Calculated properties

Calculations on Na2AgCl3 (space group No. 71) with GGA-PBEsol (remark: without LO-TO splitting) yield a highest optical phonon frequency at Γ of 196 cm-1.
Calculations on CaAgSCl (space group No. 160) with rVV10 (remark: without LO-TO splitting) yield a highest optical phonon frequency at Γ of 240 cm-1.
Calculations on CSi3 (space group P-6m2) with GGA-PBEsol (remark: without LO-TO splitting) yield a highest optical phonon frequency at Γ of 746 cm-1.
With r²SCAN+D3(BJ)-ATM, we obtain for BaGeAs2O8 (space group No. 12) (-3% biaxial strain in the (001) plane) (remark: without LO-TO splitting) a highest optical phonon frequency at Γ of 959 cm-1.
With PET-MAD-S 1.6 (machine-learned potential), we obtain for CuAg2Al (space group No. 139) (remark: without LO-TO splitting) a highest optical phonon frequency at Γ of 249 cm-1.
Calculations on Zr3Sn (space group No. 221) with GGA-PBEsol (remark: without LO-TO splitting) yield a highest optical phonon frequency at Γ of 186 cm-1.
With GGA-PBEsol, we obtain for Ba2Lu2O5 (space group No. 123) (+3% biaxial strain in the (001) plane, other dimensions held) (remark: without LO-TO splitting) a highest optical phonon frequency at Γ of 713 cm-1.
With rVV10, we obtain for 1T-niobium(IV) selenide (at 4 GPa) (remark: without LO-TO splitting) a highest optical phonon frequency at Γ of 301 cm-1.
Calculations on Hg2STe (space group No. 160) with r²SCAN (remark: without LO-TO splitting) yield a highest optical phonon frequency at Γ of 262 cm-1.
Calculations on Fe6AlGe (space group No. 123) with r²SCAN (remark: without LO-TO splitting) yield a highest optical phonon frequency at Γ of 358 cm-1.
With GGA-PBEsol, we obtain for CdPbS2 (space group No. 123) (remark: without LO-TO splitting) a highest optical phonon frequency at Γ of 192 cm-1.
With rev-vdW-DF2, we obtain for TiAg (space group No. 123) (remark: without LO-TO splitting) a highest optical phonon frequency at Γ of 209 cm-1.
With MACE-MPA-0 (machine-learned potential), we obtain for Ag2TeI4 (space group No. 87) (+1.6% biaxial strain in the (100) plane) (remark: without LO-TO splitting) a highest optical phonon frequency at Γ of 130 cm-1.
With MACE-MPA-0 (machine-learned potential), we obtain for CdIn2SiN4 (space group No. 121) (at 10 GPa) (remark: without LO-TO splitting) a highest optical phonon frequency at Γ of 787 cm-1.
With HSE, we obtain for Pb4SSe2Te (space group No. 160) (at 2 GPa) (remark: without LO-TO splitting) a highest optical phonon frequency at Γ of 209 cm-1.
With r²SCAN, we obtain for LaCoSi2 (space group No. 63) (remark: without LO-TO splitting) a highest optical phonon frequency at Γ of 386 cm-1.
Calculations on RbCa2TaO5 (space group No. 71) with HSE (remark: without LO-TO splitting) yield a highest optical phonon frequency at Γ of 747 cm-1.
With HSE, we obtain for Nb2ZnC (space group No. 194) (-1% biaxial strain in the (10-10) plane) (remark: without LO-TO splitting) a highest optical phonon frequency at Γ of 692 cm-1.
With r²SCAN, we obtain for SbGaSO6 (space group No. 149) (remark: without LO-TO splitting) a highest optical phonon frequency at Γ of 731 cm-1.
With r²SCAN, we obtain for CuSbTe (space group No. 15) (remark: without LO-TO splitting) a highest optical phonon frequency at Γ of 207 cm-1.
As measured, NaO (P-62m) has a highest zone-centre phonon of 794 cm⁻¹ (powder, Raman). With r²SCAN, we obtain for NaO (space group P-6m2) (remark: without LO-TO splitting) a highest optical phonon frequency at Γ of 776 cm-1.
Measurements on unstrained TaS2 (2H, P63/mmc) find a highest zone-centre phonon of 404 cm⁻¹ (single crystal, 300 K, Raman spectroscopy). With HSE06+D3(BJ), we obtain for TaS2 (tantalum(IV) sulfide) (space group No. 166) (-1.6% uniaxial strain along [1-100]) (remark: without LO-TO splitting) a highest optical phonon frequency at Γ of 406 cm-1.
With r²SCAN, we obtain for Cs2Mg2SbBi (space group No. 99) (remark: without LO-TO splitting) a highest optical phonon frequency at Γ of 248 cm-1.
Calculations on PbHfO3 (lead hafnium oxide) (space group No. 160) (at 10 GPa) with GGA-PBEsol (remark: without LO-TO splitting) yield a highest optical phonon frequency at Γ of 653 cm-1.